First-principles data

## D022 Al<sub>3</sub>V [I4/mmm]
DFT-LDA results
volume: 14.0 A^3/atom

## orthorhombic PSi [Cmc2<sub>1</sub>]
B3LYP results
remark: it relaxed far from the starting structure
lattice parameter a: 3.566 angstrom
unit-cell parameter b: 20.814 angstrom
c-axis length: 23.744 angstrom
observed: a = 3.526, b = 20.563, c = 13.666 Å (293 K, diffraction, on the paper's own axes)

## layered lithium cobalt dioxide
HSE06 hybrid DFT results
compression modulus: 167 GPa
observed: bulk modulus = 149 GPa (powder, high-pressure X-ray diffraction)

## rock salt BrLi [Fm-3m]
HSEsol results
lattice parameter a: 5.412 angstrom
observed: a = 5.49 Å (298 K)

## CsCl-type RuSc
MS2 results
enthalpy of formation: -0.51 eV atom⁻¹
observed: formation enthalpy = -89 kJ/mol (give or take 0.023, by direct synthesis calorimetry)

## K<sub>4</sub>Nb<sub>6</sub>O<sub>17</sub> [Pna2<sub>1</sub>]
MS2 results
remark: without LO-TO splitting
highest phonon wavenumber at q = 0 (without LO–TO splitting): 914 cm-1

## AsKSe<sub>2</sub> [Cc]
LAK results
enthalpy of formation: -0.72 eV atom⁻¹

## chalcopyrite As<sub>2</sub>SnZn [I-42d]
HSE06+D3 results
volume: 24.4 A^3/atom
observed: volume = 25.04 Å³/atom (diffraction)

## calcite-type CO<sub>3</sub>Zn
PBE0 results
enthalpy of formation: -1.52 eV atom⁻¹
observed: formation enthalpy = -812.78 kJ/mol (smithsonite, 298 K)

## scheelite CaO<sub>4</sub>W, on the r2SCAN structure
AFQMC results
cohesive energy: 6.42 eV atom⁻¹

## orthorhombic BeN<sub>2</sub>Si
HSE06+D3 results
compression modulus: 250 GPa

## cubic BaO<sub>3</sub>Ti [Pm-3m]
LAK results
volume: 13.1 A^3/atom
observed: volume = 12.89 Å³/atom (diffraction)

## C15 Al<sub>2</sub>Gd
RPBE results
second-order elastic constant C<sub>33</sub>: 154 GPa
second-order elastic constant C<sub>44</sub>: 55.2 GPa
second-order elastic constant C<sub>66</sub>: 55.2 GPa
observed: C44 = 64.61 GPa (4 K, measured elastic constants)

## gillespite I (BaFeO<sub>10</sub>Si<sub>4</sub>)
vdW-DF3-opt2 results
enthalpy of formation: -2.74 eV atom⁻¹

## hcp Hf [P63/mmc]
HSEsol results
T<sub>Debye</sub>: 274 K
observed: Debye temperature = 256 K (hcp)

## orthorhombic perovskite FeO<sub>3</sub>Tm
PBE+D3 results
remark: 4f levels left out
computed min. direct gap: 0.50 eV

## pyrope (Al<sub>2</sub>Mg<sub>3</sub>O<sub>12</sub>Si<sub>3</sub>)
r2SCAN meta-GGA results
lattice parameter a: 11.438 angstrom
observed: a = 11.459 Å (garnet, 298 K, X-ray diffraction)

## Pb5S2I6 [C2/m]
r2SCAN+D3 results
volume: 36.1 A^3/atom
observed: volume = 35.26 Å³/atom (diffraction)

## alpha-TeO2 [P41212], on the r2SCAN structure
an optimally tuned hybrid with spin-orbit coupling results
computed min. direct gap: 4.55 eV
observed: smallest direct gap = 3.79 eV (alpha-TeO2 (paratellurite), powder, diffuse reflectance spectroscopy)

## perovskite EuO<sub>3</sub>Ti [Pm-3m]
revPBE results
enthalpy of formation: -2.96 eV atom⁻¹

## GeIn<sub>2</sub>Li<sub>2</sub>S<sub>6</sub> [Cc]
revPBE+D3 results
computed E<sub>gap</sub>: 2.00 eV
observed: optical gap = 3.45 eV (at an unstated temperature)

## B<sub>6</sub>Nd [Pm-3m]
r2SCAN meta-GGA results
modulus of elasticity in shear (isotropic): 119 GPa
polycrystalline Young's modulus E: 292 GPa
polycrystalline Poisson's ratio ν: 0.232
second-order elastic constant C<sub>11</sub>: 485 GPa
second-order elastic constant C<sub>12</sub>: 30.0 GPa
second-order elastic constant C<sub>13</sub>: 30.0 GPa
observed: C11 = 469 GPa (single crystal, 200 K, ultrasonic), C12 = 73 GPa (single crystal, 200 K, ultrasonic)

## AlCTi<sub>2</sub> MAX phase [P6<sub>3</sub>/mmc]
DFT (PBE) results
lattice parameter a: 3.066 angstrom
c-axis length: 13.746 angstrom
observed: a = 3.04, c = 13.6 Å (powder, XRD)

## tolbachite (Cl<sub>2</sub>Cu)
rev-vdW-DF2 results
volume: 21.8 A^3/atom
observed: volume = 21.92 Å³/atom (diffraction)